Formula, Symmetry, Case, Theory, Remark, Result, observed
Ca₃Cu₄Si₂, C2/m, "neutral Si-on-Cu antisite (Si_Cu) (next to 2 Cu and 1 Si), supercell size: 27 atoms, reference: pure elements", r²SCAN+rVV10, -, formation energy -1.0 eV, -
orthorhombic EuF₃, -, -, DFT (PBEsol), -, volume 13 Å³/atom, volume = 12.74 Å³/atom (diffraction)
Pb₂CdSe₂Te, P3̄m1, -, TASK, doubtful, electron effective mass 0.19 m_e, -
Mg₂ScBiO₆, R3, "Sn at the Bi position (Sn_Bi), site fraction 1/4", optB86b-vdW, -, net spin moment of the cell 0.999 μB; largest spin moment on one atom 0.119 μB, -
TaSn, -, "thin film exposing the (001) face, approx. thickness 11 Å, Ge instead of the outermost Sn", r2SCAN meta-GGA, -, calculated band gap 0.0 eV, -
Sr₃MnN₃, Cmcm, -, r²SCAN+rVV10, -, largest spin moment on one atom 1.671 μB, -
K₂AlH₅, P4/mmm, -, DD-PBE0, -, calculated widest gap near the Fermi level 4.757 eV; calculated gap between filled and empty levels 4.757 eV, -
Mo₂Zn, -, "thin film exposing the (101̄0) face, approximately 12 Å thick, {211} in cubic notation", WC, -, calculated band gap 0.0 eV, -